Computed values

Within WC, awaruite (FeNi<sub>3</sub>) (+1% strain applied along the [001] axis) is found to have a net spin moment of 1.2 μB per atom. Experiment gives unstrained FeNi3 (Pm-3m) a saturation moment per atom of 1.183 μB (magnetic induction). Within WC, Heusler CrFe<sub>2</sub>Al is found to have a net spin moment of 0.2 μB per atom. Measurements on it find a saturation moment per atom of 0.3952 μB (2 K, SQUID).